First-principles data

trigonal GaAlCO (P3m1) was studied in MACE-MPA-0 (machine-learned potential), where its elastic constant C44 equals 52.42 GPa.

trigonal In6AsPSb4 (P3m1) ((1,1) superlattice) was studied in PET-OMAD-S (machine-learned potential), where its elastic constant C44 equals 19.23 GPa.

tetragonal HfTiV2C2N2 (P4/mmm) ((1,1) superlattice) was studied in PET-OMat-S (machine-learned potential), where its elastic constant C44 equals 167.4 GPa, its Poisson's ratio (Hill average) equals 0.226, its longitudinal speed of sound in a polycrystal equals 8.042 km/s, its transverse speed of sound in a polycrystal equals 4.787 km/s and its elastic Debye temperature equals 728.6 K.

Within MACE-MPA-0+D3(BJ) (machine-learned potential), Cd2Zn2Se2TeS (P3m1) (1 + 1 superlattice) is found to have an elastic constant C44 of 14.25 GPa, a Poisson's ratio (Hill average) of 0.354, a longitudinal speed of sound in a polycrystal of 3.714 km/s, a transverse speed of sound in a polycrystal of 1.768 km/s and an elastic Debye temperature of 199.1 K.

hexagonal HfZrN2 (P-6m2) was studied in PET-MAD-S 1.6 (machine-learned potential), where its elastic constant C44 equals 148.9 GPa, its Poisson's ratio (Hill average) equals 0.193, its longitudinal speed of sound in a polycrystal equals 6.580 km/s, its transverse speed of sound in a polycrystal equals 4.057 km/s and its elastic Debye temperature equals 585.8 K.

Within PET-OMat-S (machine-learned potential), rhombohedral Nb2Mo3W3 (R-3m) ((1,1) superlattice) is found to have an elastic constant C44 of 114.5 GPa, a Poisson's ratio (Hill average) of 0.323, a longitudinal speed of sound in a polycrystal of 5.439 km/s, a transverse speed of sound in a polycrystal of 2.782 km/s and an elastic Debye temperature of 364.7 K.

hexagonal BaAgBi (P63/mmc) was studied in PET-MAD-S 1.6 (machine-learned potential), where its elastic constant C44 equals 22.34 GPa, its Poisson's ratio (Hill average) equals 0.229, its longitudinal speed of sound in a polycrystal equals 3.049 km/s, its transverse speed of sound in a polycrystal equals 1.807 km/s and its elastic Debye temperature equals 185.1 K. Experimentally, it has a Debye temperature of 173 K (single crystal, calorimetric, low-temperature Cp/T fit with T^3 and T^5 terms).

Within PET-OMat-S (machine-learned potential), rhombohedral TaWN (R-3m) ((2,2) superlattice) is found to have an elastic constant C44 of 74.34 GPa.

tetragonal Fe2CuNi (P4/mmm) was studied in MACE-MPA-0 (machine-learned potential), where its elastic constant C44 equals 109.5 GPa and its highest zone-centre vibration of the computed cell equals 259.7 cm⁻¹.

tetragonal MgZnCd2Te4 (P-4m2) ((1,1) superlattice) was studied in PET-MAD-S 1.6 (machine-learned potential), where its elastic constant C44 equals 20.73 GPa, its Poisson's ratio (Hill average) equals 0.329, its longitudinal speed of sound in a polycrystal equals 3.397 km/s, its transverse speed of sound in a polycrystal equals 1.716 km/s and its elastic Debye temperature equals 178.5 K.

Within PET-OMat-S (machine-learned potential), tetragonal Ru2ZnSn (P4/mmm) is found to have an elastic constant C44 of 82.04 GPa, a highest zone-centre vibration of the computed cell of 203.1 cm⁻¹, a Poisson's ratio (Hill average) of 0.313, a longitudinal speed of sound in a polycrystal of 5.098 km/s, a transverse speed of sound in a polycrystal of 2.660 km/s and an elastic Debye temperature of 356.7 K.

rhombohedral MgSeO (R3m) was studied in MACE-MPA-0 (machine-learned potential), where its elastic constant C44 equals 14.03 GPa and its highest zone-centre vibration of the computed cell equals 551.4 cm⁻¹.

trigonal Zn2TeSe (P3m1) was studied in PET-MAD-S 1.6 (machine-learned potential), where its elastic constant C44 equals 21.86 GPa, its highest zone-centre vibration of the computed cell equals 206.8 cm⁻¹, its Poisson's ratio (Hill average) equals 0.288, its longitudinal speed of sound in a polycrystal equals 3.995 km/s, its transverse speed of sound in a polycrystal equals 2.180 km/s and its elastic Debye temperature equals 245.5 K.

tetragonal SiGeC6 (P-4m2) ((1,1) superlattice) was studied in PET-MAD-S 1.6 (machine-learned potential), where its elastic constant C44 equals 292.0 GPa, its Poisson's ratio (Hill average) equals 0.158, its Vickers hardness (empirical estimate) equals 37.95 GPa, its longitudinal speed of sound in a polycrystal equals 11.94 km/s, its transverse speed of sound in a polycrystal equals 7.608 km/s and its elastic Debye temperature equals 1232 K.

Within SevenNet-l3i5 (machine-learned potential), trigonal Co2Zn2O2TeSe (P3m1) ((1,1) superlattice) is found to have an elastic constant C44 of 14.78 GPa.

tetragonal In4P2SbAs (P-4m2) ((1,1) superlattice) was studied in DFT-PBEsol, where its elastic constant C44 equals 33.99 GPa, its Poisson's ratio (Hill average) equals 0.300, its Vickers hardness (empirical estimate) equals 3.925 GPa, its longitudinal speed of sound in a polycrystal equals 4.153 km/s, its transverse speed of sound in a polycrystal equals 2.221 km/s and its elastic Debye temperature equals 242.4 K.